Calculated properties

r2SCAN+rVV10 predicts that K2ZnBi2 intermetallic [Ibam, #72] has a volume of 41 Å³/atom.
DFT-HSE06 gives the barium silver aluminum sulfide Ba2AgAlS4 [P-1, #2] a calculated minimum direct band gap of 3.50 eV.
DFT-PBE predicts that the vanadium rhenium boride V5Re2B8 [Immm, #71] has a volume of 9 Å³/atom.
DFT-HSE06 predicts that the magnesium nickel iron oxide MgNiFeO4 [Imma, #74] has a bandgap calculated with the HSE06 hybrid functional of 0.75 eV.
DFT-PBE predicts that the manganese palladium germanide Mn5Pd13Ge2 [Amm2, #38] has a volume of 15 Å³/atom.
DFT-r2SCAN predicts that the cesium thallium scandium fluoride Cs2TlScF6 [Fm-3m, #225] has a density ρ of 5.08 g/cm^3, a formation energy with respect to competing phases of -5 meV atom⁻¹ and an E_coh of 4.62 eV atom⁻¹.
DFT-r2SCAN predicts that the iridium vanadium fluoride IrVF6 [Fm-3m, #225] has a calculated bandgap of 0.4 eV.
r2SCAN+U predicts that the potassium strontium cobalt fluoride KSrCoF6 [P-1, #2] has a calculated minimum direct band gap of 2.18 eV.
r2SCAN+rVV10 predicts that WICl [P-1, #2] (without spin polarization) has a volume of 27 Å³/atom.
r2SCAN+D4 gives tungsten(VI) chloride [R-3, #148] an enthalpy of formation of -1.1 eV atom⁻¹. Measurements on it find a formation enthalpy of -593.7 kJ/mol (298.15 K).
DFT-r2SCAN predicts that AgAs2O6 [C2/m, #12] has an enthalpy of formation of -1.0 eV atom⁻¹.
DFT-r2SCAN gives Li2NiGa2 intermetallic [R3m, #160] a calculated bandgap of 0.0 eV.
HSEsol gives RbCdP [I41md] a volume of 27 Å³/atom.
PBEsol, at 300 K with vibrations gives NaBeAs [P4/nmm] an atomic volume at 300 K with phonon contributions (PBEsol) of 17.45 Å³/atom. In the lab, NaBeAs (P63/mmc) shows a volume of 18.85 Å³/atom (diffraction).
DD-r2SCANH with spin-orbit coupling gives Li2CdSiS4 [Pmn21, #31] a calculated bandgap of 4.8 eV. Measurements on it find a band gap of 3.76 eV (orthorhombic).
DFT-HSE06 gives thallium monochloride [P63/mmc, #194] a calculated minimum direct band gap of 3.03 eV. In experiments on TlCl (Pm-3m), the smallest direct gap is 3.42 eV.
DFT-r2SCAN predicts that the strontium nickel carbide SrNiC2 [Amm2, #38] has a volume of 14 Å³/atom.
r2SCAN+rVV10 gives lanthanum diantimonide [Cmce, #64] a density ρ of 6.90 g/cm^3, a formation energy with respect to competing phases of -10 meV atom⁻¹, an E_coh of 4.32 eV atom⁻¹ and a total DOS at the Fermi energy of 0.27 per eV per atom.
DFT-HSE06 gives the aluminum thorium tantalum oxide AlThTaO6 [Cm, #8] a calculated bandgap of 5.4 eV.
r2SCAN+rVV10 predicts that the lithium chromium vanadium fluoride LiCrVF6 [P-31c, #163] has a maximum on-site magnetic moment of 2.58 μ_B, a volume magnetization μ0M of 0.74 T and an energy of the lowest non-ferromagnetic order relative to the ferromagnetic state of 13 meV per magnetic atom.
DFT-HSE06 predicts that the sodium silver bromide Na4AgBr5 [R-3m, #166] has a calculated bandgap of 4.0 eV.
DFT-r2SCAN predicts that Ti6HgAlN2 [Fm-3m] has an enthalpy of formation of -1.0 eV atom⁻¹.
DFT-r2SCAN predicts that ZrAuAl [P-6m2] has a density ρ of 9.45 g/cm^3, a formation energy with respect to competing phases of 8 meV atom⁻¹, an E_coh of 4.92 eV atom⁻¹ and a total DOS at the Fermi energy of 0.49 per eV per atom.
DFT-r2SCAN predicts that Cs2K2P2O7 [Cm, #8] has a volume of 18 Å³/atom.